First-principles data

CS$_{14}$ (R$\bar{3}$m) (pressurized to 3 GPa) was studied in RS-DDH, where its calculated minimum direct band gap equals 3.706 eV.
Within PBEsol, AlTaTi (P6$_{3}$/mmc) is found to have an E$_{f}$ of -0.3 eV/atom.
Experimentally, BP (F-43m) has a smallest direct gap of 4.25 eV (film, photo- and electroreflectance). wurtzite BP (P63mc) (-2% biaxial strain in the (0001) plane) was studied in GFN1-xTB (tight binding), where its calculated minimum direct band gap equals 2.445 eV.
Within PBEsol, PtRh$_{5}$ (P$\bar{6}$2m) is found to have a V/N of 14 A^3/atom.
Within PBEsol, In$_{2}$IrRh (P4/mmm) is found to have a second-order elastic constant C$_{44}$ of 90.05 GPa, a direction-averaged Drude plasma frequency of 4.971 eV, a ħω_p,ab of 5.101 eV, an intraband plasma frequency ω$_{p}$ (E ∥ c) of 4.700 eV, a bulk resistivity × MFP, directional mean of 14.17 10⁻¹⁶ Ω m² and a basal-plane ρλ of 12.89 10⁻¹⁶ Ω m².
Within MACE-MPA-0 (machine-learned potential), BaCo$_{2}$GeP (I4mm) is found to have a bulk modulus K of 80 GPa.
Cl$_{6}$PdRa (R$\bar{3}$m) was studied in LAK, where its V/N equals 27 A^3/atom.
Within HISS, AlB$_{2}$InSb$_{4}$ (R3m) is found to have a calculated band gap of 0.0 eV.
Na2Rb2SSe (P4mm) was studied in AK13, where its calculated minimum direct band gap equals 5.495 eV.
SbScSeTe$_{2}$ (C2/m) was studied in r²SCAN+D3(BJ), where its V/N equals 30 A^3/atom.
BeCu$_{2}$GeSe$_{3}$Te (P1) was studied in PET-OMat-S (machine-learned potential), where its bulk modulus K equals 60 GPa.
BaCaGe$_{2}$Zn$_{2}$ (Imm2) was studied in optB88-vdW (remark: doubtful: it includes the strain energy of another functional's geometry), where its E$_{f}$ equals -0.6 eV/atom.